Computed values

crystal; symmetry; case; functional; remark; result; experiment
Co4HfY; F-43m; La substituting for Y (La_Y), 1 of 4 replaced; r2SCAN; doubtful: two programs disagree under PBEsol; "cell parameter a 7.038 angstrom; ⟨dNN⟩ (dopant site, 16-fold coordination) 2.985 angstrom; relative variation of the volume per atom 0.956 %"; -
Ag3AsS4; Pmn2_1; -; HSE06; -; "cell parameter a 7.919 angstrom; b 6.993 angstrom; lattice parameter c 6.660 angstrom; mass density 4.744 g/cc; nearest-neighbor distance averaged over all atoms 2.321 angstrom; minimum atomic pair distance r_min 2.179 angstrom"; a = 7.801, b = 6.973, c = 6.567 Å (diffraction, on the paper's own axes)